Calculated properties

[PBE0] AlBNAs in #187: calculated smallest direct gap = 1.625 eV
[HSE06@PBE] Cs2Sn2Br3I3 in Pmmm, -0.75% biaxial strain in the (001) plane: calculated band gap = 0.81 eV; vs expt.: unstrained Cs2Sn2Br3I3 (alloy, Pm-3m): band gap = 1.56 eV (diffuse reflectance)